Calculated properties

According to PBEsol, orthorhombic nickel monogermanide has an average volume per atom of 13.1 Å^3/atom. As measured, NiGe (Pnma) has a volume of 13.40 Å³/atom (diffraction). At the PBE level, Sr2Co6As5 [I4/mmm] shows an average volume per atom of 17.1 Å^3/atom.